Simulation summary

| Crystal | Symmetry | Case | Theory | Remark | Result | measured |
|---|---|---|---|---|---|---|
| CuAu-type In0.5Ga0.5As | - | neutral point defect Ga(As), +1.5% biaxial (001) strain, 32-atom supercell, elemental reference states | PET-OMAD-S (machine-learned potential) | - | defect formation energy 1.65 eV | - |
| antifluorite Na2S | Fm-3m | - | HSE06@PBE | - | computed band gap 3.51 eV | - |
| ScHO2 | Cmc21, #36 | sheet, 2-layer stack | r2SCAN+D3(BJ) | - | hole conductivity effective mass (directional harmonic mean) 0.746 m_e | - |
| ordered LaCI0.5Br0.5 | Cm, #8 | sheet, layer count 1 | PBE+D3(BJ) | - | average nearest-neighbor distance 2.322 Å; z_max − z_min of the atomic positions 7.165 Å; length of lattice vector a 4.081 Å; unit cell dimension b 7.470 Å | - |
| PbSiCS | R3m | - | revPBE+D3(BJ)+SOC | doubtful | hole conductivity effective mass (directional harmonic mean) 1.007 m_e | - |
| WMo2 (10-10) | P-3m1, #164 | film 11.5 angstroms in thickness | r2SCAN | - | WF 4.04 eV | - |
| ordered NaMgSb0.5As0.5 (110) | Pmma, #51 | film 9.0 angstroms in thickness | HSE06 | - | IP 4.43 eV | - |
| In3P2Sb (100) | I-4m2, #119 | film 6.6 angstroms in thickness | PBE | - | IP 4.69 eV | - |
| NiPS3 | C2/m | - | rev-vdW-DF2+U | - | highest spin moment of any atom 1.570 μB | ordered moment = 1.05 μB (for Ni, by neutron diffraction) |
| Sn3SSe2 (10-10) | P-3m1, #164 | film 14.4 angstroms in thickness | HSE06 | doubtful: the step to a band edge, which was taken from another method's bands, may not hold here | electron affinity χ 4.06 eV | - |
| Al | Fm-3m | (311) surface, 3.6 Å film | r2SCAN+D3(BJ) | - | WF 4.54 eV | Al (fcc, Fm-3m): work function = 4.08 eV |
| RbScO2 | R-3m | (11-20) surface, 6.4 Å film | LDA | - | average nearest-neighbor distance 2.180 Å; vertical distance between the film's topmost and bottommost nuclei 5.702 Å; min. internuclear distance 1.938 Å | - |
| marcasite CrSb2 (001) | - | film 6.3 angstroms in thickness | PBEsol | - | magnetic moment per atom 1.07 Bohr magnetons per atom | - |
| IrPtSi2 | P21/m, #11 | - | PBE | - | average DOS within approximately ±0.2 eV of the Fermi level 0.137 states/eV per atom | - |
| FeB-type LaSi (010) | Pnma, #62 | film 5.9 angstroms in thickness | r2SCAN | doubtful: it includes the strain energy of another functional's geometry | surface formation energy 0.89 J/m2 | - |
| ZrRuNiSi2 | I-4m2 | (100) surface, 5.8 Å film | PBE | - | surface formation energy 2.28 J/m2 | - |